Computed values

[DFT-HSE06] CuInTe2 (space group I-42d): calculated band gap with spin-orbit coupling = 0.84 eV [measured: band gap 1.01 eV (chalcopyrite)]
[dielectric-dependent hybrid r2SCAN] HgCdTe2 (space group P-4m2): calculated band gap with spin-orbit coupling = 0.52 eV
[DFT-HSE06] ZnS (space group F-43m): calculated band gap with spin-orbit coupling = 3.41 eV [measured: band gap 3.6 eV (sphalerite)]
[dielectric-dependent hybrid r2SCAN] ordered GaAs0.5P0.5 (space group P-4m2): calculated band gap with spin-orbit coupling = 1.87 eV [measured: GaAs0.5P0.5 (alloy, F-43m): band gap 2.05 eV]
[dielectric-dependent hybrid r2SCAN] BeTe (space group F-43m): calculated band gap with spin-orbit coupling = 2.75 eV [measured: band gap 2.8 eV (indirect)]
[DFT-HSE06] GaP (space group F-43m): calculated band gap with spin-orbit coupling = 2.22 eV [measured: band gap 2.26 eV (approximate)]
[DFT-HSE06] AlSb (space group F-43m): calculated band gap with spin-orbit coupling = 1.56 eV [measured: band gap 1.65 eV (indirect)]
[dielectric-dependent hybrid r2SCAN] Bi2Te3 (space group R-3m): calculated band gap with spin-orbit coupling = 0.27 eV [measured: Bi2Te3 (rhombohedral tetradymite, R-3m): band gap 0.15 eV (spectroscopy)]
[dielectric-dependent hybrid r2SCAN] CuBSe2 (space group I-42d): calculated band gap with spin-orbit coupling = 2.39 eV
[dielectric-dependent hybrid r2SCAN] ZnO (space group P63mc): calculated band gap with spin-orbit coupling = 3.38 eV [measured: ZnO (wurtzite, P63mc): band gap 3.37 eV]
[dielectric-dependent hybrid r2SCAN] ordered Al0.5In0.5P (space group P-4m2): calculated band gap with spin-orbit coupling = 2.40 eV [measured: Al0.5In0.5P (alloy, F-43m): smallest direct gap 2.69 eV (film, 5 K)]
[dielectric-dependent hybrid r2SCAN] GaN (space group P63mc): calculated band gap with spin-orbit coupling = 3.71 eV [measured: GaN (wurtzite, P63mc): band gap 3.5 eV]
[DFT-HSE06] ordered Al0.5In0.5As (space group P-4m2): calculated band gap with spin-orbit coupling = 1.42 eV
[r2SCAN+rVV10] CuAlS2 (space group I-42d): calculated band gap with spin-orbit coupling = 2.22 eV [measured: CuAlS2 (chalcopyrite, I-42d): band gap 3.5 eV]
[dielectric-dependent hybrid r2SCAN] ordered In0.5Ga0.5P (space group P-4m2): calculated band gap with spin-orbit coupling = 1.93 eV [measured: In0.5Ga0.5P (alloy, F-43m): band gap 1.85 eV (direct)]
[dielectric-dependent hybrid r2SCAN] CuAlTe2 (space group I-42d): calculated band gap with spin-orbit coupling = 2.26 eV [measured: band gap 2.06 eV]
[dielectric-dependent hybrid r2SCAN] GaSe (space group P-6m2): calculated band gap with spin-orbit coupling = 2.13 eV [measured: band gap 2.03 eV (300 K, quoted from Bube 1960)]
[dielectric-dependent hybrid r2SCAN] LaGaO3 (space group Pnma): calculated band gap with spin-orbit coupling = 6.47 eV [measured: band gap 4.4 eV (orthorhombic perovskite)]